{"formula": "MnSn(PO4)2", "sg": "P2_1/m", "case": "T = 300 K", "xc": "r2SCAN+U", "phonon thermal conductivity along the a axis [W/m·K]": 5.6, "lattice thermal conductivity along the b axis [W/m·K]": 5.7, "lattice thermal conductivity along the c axis [W/m·K]": 4.5}
{"formula": "orthorhombic Pr2SiO4Te", "case": "T = 300 K", "xc": "DFT-r2SCAN", "lattice thermal conductivity κL [W/m·K]": 2.8, "isotopically pure lattice thermal conductivity [W/m·K]": 2.8, "lattice thermal conductivity of a polycrystal with 100 nm grains [W/m·K]": 2.2, "lattice heat diffusivity [mm²/s]": 1.4, "volumetric specific heat at constant volume [MJ/(m³ K)]": 1.94, "anharmonic phonon line width in % of frequency (heat-capacity-weighted average)": 1.5}
{"formula": "MgNiF6", "sg": "R-3", "case": "T = 600 K", "xc": "r2SCAN+U", "phonon thermal conductivity along the a axis [W/m·K]": 4.3, "lattice thermal conductivity along the b axis [W/m·K]": 4.3, "lattice thermal conductivity along the c axis [W/m·K]": 5.7}
{"formula": "CaSnF6", "sg": "R-3", "case": "T = 300 K", "xc": "DFT-r2SCAN", "lattice thermal conductivity κL [W/m·K]": 1.3, "isotopically pure lattice thermal conductivity [W/m·K]": 1.3, "lattice thermal conductivity of a polycrystal with 100 nm grains [W/m·K]": 1.2, "lattice heat diffusivity [mm²/s]": 0.65, "volumetric specific heat at constant volume [MJ/(m³ K)]": 2.04, "anharmonic phonon line width in % of frequency (heat-capacity-weighted average)": 7.5}
{"formula": "InAlMoO6", "sg": "P4_2nm", "case": "T = 600 K", "xc": "DFT-r2SCAN", "lattice thermal conductivity κL [W/m·K]": 4.0, "isotopically pure lattice thermal conductivity [W/m·K]": 4.0, "lattice thermal conductivity of a polycrystal with 100 nm grains [W/m·K]": 3.4, "lattice heat diffusivity [mm²/s]": 1.1, "volumetric specific heat at constant volume [MJ/(m³ K)]": 3.48, "anharmonic phonon line width in % of frequency (heat-capacity-weighted average)": 4.9}
{"formula": "BiGaRuO6", "sg": "P42nm", "case": "at 300 K", "xc": "DFT-r2SCAN", "phonon thermal conductivity along the a axis [W/m·K]": 9.5, "lattice thermal conductivity along the b axis [W/m·K]": 9.5, "lattice thermal conductivity along the c axis [W/m·K]": 12}
{"formula": "Ba2MnScTe5", "sg": "Cmc21", "case": "at 300 K", "xc": "r2SCAN+rVV10", "remark": "metallic, and in good metals electrons carry most of the heat; the lattice part leaves out scattering by electrons, so may be too high", "phonon thermal conductivity along the a axis [W/m·K]": 1.6, "lattice thermal conductivity along the b axis [W/m·K]": 0.48, "lattice thermal conductivity along the c axis [W/m·K]": 0.75}
{"formula": "GeRuTe", "sg": "P2_1/c", "case": "T = 600 K", "xc": "DFT-r2SCAN", "phonon thermal conductivity along the a axis [W/m·K]": 5.6, "lattice thermal conductivity along the b axis [W/m·K]": 7.7, "lattice thermal conductivity along the c axis [W/m·K]": 6.4}
{"formula": "Ba2InO3Br", "sg": "P4/nmm", "case": "T = 300 K", "xc": "DFT-r2SCAN", "lattice thermal conductivity κL [W/m·K]": 1.9, "isotopically pure lattice thermal conductivity [W/m·K]": 1.9, "lattice thermal conductivity of a polycrystal with 100 nm grains [W/m·K]": 1.6, "lattice heat diffusivity [mm²/s]": 1.0, "volumetric specific heat at constant volume [MJ/(m³ K)]": 1.84, "anharmonic phonon line width in % of frequency (heat-capacity-weighted average)": 5.9}
{"formula": "In3AsSe3", "sg": "Cm", "case": "at 600 K", "xc": "r2SCAN+rVV10", "phonon thermal conductivity along the a axis [W/m·K]": 0.85, "lattice thermal conductivity along the b axis [W/m·K]": 1.3, "lattice thermal conductivity along the c axis [W/m·K]": 0.77}
{"formula": "marcasite FeS2", "case": "T = 300 K", "xc": "DFT-r2SCAN", "phonon thermal conductivity along the a axis [W/m·K]": 48, "lattice thermal conductivity along the b axis [W/m·K]": 51, "lattice thermal conductivity along the c axis [W/m·K]": 75, "expt.": "FeS2 (Pa-3): thermal conductivity = 48 W/(m K) (300 K, steady-state longitudinal heat flow), thermal conductivity = 40 W/(m K) (polycrystal, 300 K)"}
{"formula": "BeSnAsP", "sg": "Cc", "case": "at 300 K", "xc": "DFT-r2SCAN", "phonon thermal conductivity along the a axis [W/m·K]": 27, "lattice thermal conductivity along the b axis [W/m·K]": 28, "lattice thermal conductivity along the c axis [W/m·K]": 27}